DFT results

trigonal Ba3Fe2PbO9 [P-3m1] by SevenNet-l3i5 (machine-learned potential) (remark: not the ground state) => bulk modulus 116 GPa
Ti3B2O [Immm] by SevenNet-0 (machine-learned potential) => volume 10.9 Å³ per atom
La2Pd [R-3m] by DFT (PBEsol) => density 7.085 g/cm³, mean distance to the nearest neighbour 2.924 Å, lattice constant a 4.380 Å, lattice constant c 16.26 Å, mean distance from the Pd site to its 6 nearest neighbours 2.924 Å
C8H16N2O8S2 [P-1], -0.5% uniaxial strain along [001] by rVV10 => energy relative to the unstrained cell 0.011 meV/atom, uniaxial stress, positive in tension -0.040 GPa
orthorhombic Ti3NiPd2Ge2Si [Amm2] by DFT-LDA => volume 14.0 Å³ per atom
SnSi6C3Ge4 [Imm2] by PET-OMAD-S (machine-learned potential) => elastic Debye temperature 282.5 K
cubic AgPd2Zn [Fm-3m], input structure in space group I4/mmm by r2SCAN meta-GGA => elastic constant C44 59.02 GPa, energy relative to the Fm-3m structure 0.12 meV/atom, Poisson's ratio (Hill average) 0.417
hexagonal LiO [P63/mmc], +1.5% uniaxial strain along [1-100] by HSE06 hybrid DFT => theoretical smallest direct gap 4.631 eV, median energy of the optical transitions 12.79 eV, energy relative to the unstrained cell 0.690 meV/atom, uniaxial stress, positive in tension 2.224 GPa [measured: unstrained LiO (P63/mmc): optical gap = 3.0 eV (powder, 295 K, UV/Vis diffuse reflectance)]